B2 HfPt (space group Pm-3m) was studied in PBE, where its mean atomic volume equals 18.5 Å^3/atom. As measured, it has a volume of 16.85 Å³/atom (diffraction).
Within r²SCAN, TaLa3Sb5 (space group P6_3/mcm) is found to have a mean atomic volume of 28.0 Å^3/atom.
Within r²SCAN, Li2PS3 (space group P-31m) is found to have a mean atomic volume of 17.6 Å^3/atom. In experiments on Li2PS3 (P321), the volume is 17.53 Å³/atom (298 K, diffraction).
Within r²SCAN, Rh6Li5B4 (space group P4/mmm) is found to have a mean atomic volume of 11.4 Å^3/atom.
HgAu2O2 (space group P41212) was studied in r2SCAN+rVV10, where its mean atomic volume equals 16.1 Å^3/atom.
Within r²SCAN, CrCu2ZnGa2 (space group P4/mmm) is found to have a mean atomic volume of 13.4 Å^3/atom.
Within r2SCAN+rVV10, RbGeCl3 (space group R3c) is found to have a mean atomic volume of 29.6 Å^3/atom. As measured, RbGeCl3 (P21/m) has a volume of 30.86 Å³/atom (diffraction).
CoKAsO4 (space group R-3) was studied in r2SCAN+U, where its mean atomic volume equals 15.1 Å^3/atom.
Within r²SCAN, Bi2ZnSr (space group I4/mmm) is found to have a mean atomic volume of 30.0 Å^3/atom.
Within r2SCAN+rVV10, Mo3CsTe6 (space group P2_1/m) is found to have a mean atomic volume of 32.6 Å^3/atom.
Within r2SCAN+rVV10, CrBr2 (space group P21/c) is found to have a mean atomic volume of 26.1 Å^3/atom.
Li3Mn4Ni4Ge4 (space group I-42m) was studied in r²SCAN, where its mean atomic volume equals 12.7 Å^3/atom.